Simulation summary

CoNiSi2 in #26 / rev-vdW-DF2 (remark: doubtful: it includes the strain energy of another functional's geometry) / enthalpy of formation -0.53 eV per atom
Ti2CN in #164, Hf_Ti center, with 5.56% hafnium / PBE / a-axis lattice constant 3.003 Å / lattice constant c 5.167 Å / average distance from the impurity site to the 6 nearest atoms 2.216 Å / change in average atomic volume 1.402 %
AuCd, (11-20)-oriented film, ≈8 Å thick, Cd → In substitution at the outermost Cd sites / PBE+D4 (remark: doubtful) / N(E) within ~0.2 eV of EF 0.306 states/eV per atom
SiO2, (001)-oriented film, ≈8 Å thick, Si → Hf substitution at the outermost Si sites / PBE / mean NN distance 1.776 Å / z_max − z_min of the atomic positions 7.042 Å / minimum distance d_min from a substitution site to any atom in the rest of the slab 1.906 Å
CuInSe2 in P-4m2, neutral He interstitial, 32-atom cell / LDA / theoretical E_gap (HOMO-LUMO) 0.000 eV
(11-20)-oriented CdMnS2 surface in #160, slab thickness = 6.1 Å / PBE (remark: not the ground state) / net magnetic moment μ 1.25 μB/atom
NaGa4 in #139 / r²SCAN / atomic volume 19.5 Å³ per atom; vs observed: volume = 19.96 Å³/atom (diffraction)
NiAl2 in #164 / MEAM (force field) / atomic volume 14.1 Å³ per atom
Si3C5 in #215 / GFN1-xTB (tight binding) / maximum zone-centre phonon frequency ω_max of the modelled cell 826.6 cm^-1 / mixing energy relative to C and Si in the Fd-3m structure 367.9 meV/atom
ordered Sc0.25Ga0.25Al0.5N in #8, neutral Sc_i center, relative to the pure elements, supercell of 32 atoms / PBE (remark: doubtful: it includes the strain energy of another functional's geometry) / E_form 4.74 eV
(1 0 0)-oriented CoNiSi4 surface in #59, slab thickness = 3.8 Å / LDA (remark: doubtful: it includes the strain energy of another functional's geometry) / E_surf 1.84 J/m²
BiRuO3 in #161, Pb_Bi center, site fraction 1/6 / r²SCAN / substitutional energy -0.29 eV